First-principles data

Compound; Space group; System; measured; Functional; Volume [Å³/atom]
Hf3ZrO8; #221; -; -; r2SCAN; 10.7
GaIn3Sb4; #38; +2.4% uniaxial strain parallel to [010]; -; SevenNet-l3i5 (machine-learned potential); 35.3
TaNbP2; #44; (001)-plane biaxial strain: +1%; -; PBEsol; 15.7
ZrGeO4; #65; -; ZrGeO4 (I41/a): volume 10.41 Å³/atom (diffraction); r2SCAN; 11.2
WTiO4; #65; +3.6% uniaxial strain parallel to [100]; -; LDA; 10.7
SiGe3O8; C2; +1% uniaxial strain along [100]; -; CHGNet 0.3.0 (machine-learned potential); 15.2
SnGeSi; #44; (100)-plane biaxial strain: +0.8%; -; GFN1-xTB (tight binding); 26.0
CdZnHg2Te4; #111; +2% uniaxial strain parallel to [001]; -; CHGNet 0.3.0 (machine-learned potential); 34.9